Computed values

- triclinic C₃H₅NO₂ [No. 2]: DFT-LDA (remark: doubtful: it includes the strain energy of another functional's geometry) formation enthalpy -0.62 eV/atom
- trigonal FeCo₉Ni₂ [No. 156]: PET-OMat-S (machine-learned potential) formation enthalpy 0.00 eV/atom
- orthorhombic SrLi₂Cu [No. 63]: GGA-PBEsol formation enthalpy 0.02 eV/atom
- Ti3VC3 [Cmcm]: DFT-LDA (remark: doubtful: it includes the strain energy of another functional's geometry) formation enthalpy -0.75 eV/atom
- hexagonal ScSb [No. 194]: PET-OMat-S (machine-learned potential) formation enthalpy -0.92 eV/atom [experiment: ScSb (Fm-3m): formation enthalpy = -224 kJ/mol (298 K, direct synthesis calorimetry)]
- HfTaPt2S8 [P2/m]: rev-vdW-DF2 formation enthalpy -0.86 eV/atom
- TiCrC [R3m]: r²SCAN formation enthalpy -0.26 eV/atom
- Sc2TiZnN [P4/mmm]: MS-B86bl formation enthalpy -0.89 eV/atom
- Sc2SbS [R-3m]: GAM formation enthalpy -0.84 eV/atom
- rhombohedral Cd₈SeTe₇ [No. 160]: PBEsol+D3 (remark: doubtful: it includes the strain energy of another functional's geometry) formation enthalpy -0.21 eV/atom
- NaInGeS4 [I-4]: PET-OMAD-S+D3(BJ) (machine-learned potential) formation enthalpy -0.72 eV/atom
- Ta2S5 [C2/c]: TPSS (remark: doubtful: it includes the strain energy of another functional's geometry) formation enthalpy -0.72 eV/atom